| crystal | symmetry | system | method | remark | maximum zone-center phonon frequency (no LO-TO splitting) [cm^-1] | experiment |
|---|---|---|---|---|---|---|
| infinite-layer CaCuO2 | - | - | LDA | without LO-TO splitting | 641 | CaCuO2 (infinite-layer, P4/mmm): highest zone-centre phonon 573 cm⁻¹ (film, 300 K, infrared reflectivity) |
| fluoroperovskite cesium calcium fluoride | - | 4 GPa | PBEsol | without LO-TO splitting | 430 | - |
| lithium oxide | Fm-3m, No. 225 | shear strain of +1.5% between the [001] and [110] directions | PBE | without LO-TO splitting | 526 | unstrained Li2O (antifluorite, Fm-3m): highest zone-centre phonon 520 cm⁻¹ (powder, Raman spectroscopy) |
| L21 NbRu2Al | - | - | PBEsol | without LO-TO splitting | 308 | - |
| AgSb | P-6m2, No. 187 | - | PBE+D3 | without LO-TO splitting | 130 | - |
| CsCl-type RuSi | Pm-3m | - | vdW-DF-cx | without LO-TO splitting | 235 | - |
| indium(I) iodide | Cmcm, No. 63 | 2 GPa | PBEsol | without LO-TO splitting | 105 | - |
| LiAlSi | F-43m, No. 216 | biaxially strained by +2% in the (110) plane, cell otherwise fixed | PBEsol+D3(BJ) | without LO-TO splitting | 377 | - |
| NaO4Re | I41/a | - | PET-OMAD-S (machine-learned potential) | without LO-TO splitting | 961 | - |
| MgZnO2 | R-3m, No. 166 | -1.5% biaxial strain parallel to (11-20) | PBEsol | without LO-TO splitting | 548 | - |
| TiTaNb2 | P4mm, No. 99 | - | PET-OMat-S (machine-learned potential) | without LO-TO splitting | 208 | - |
| CaF2-type PtGa2 | - | shear strain of +3.38% between the [110] and [001] directions | PBE | without LO-TO splitting | 166 | - |
| YRu2Si2 | I4/mmm, No. 139 | - | PET-OMAD-S (machine-learned potential) | without LO-TO splitting | 393 | - |
| lead metatantalate | P-31m, No. 162 | - | PET-OMAD-S (machine-learned potential) | without LO-TO splitting | 730 | - |
| Ti | P6/mmm | at 4 GPa | PBEsol | without LO-TO splitting | 231 | - |
| Zn3S2Se | I-4m2, No. 119 | - | PBEsol | without LO-TO splitting | 320 | - |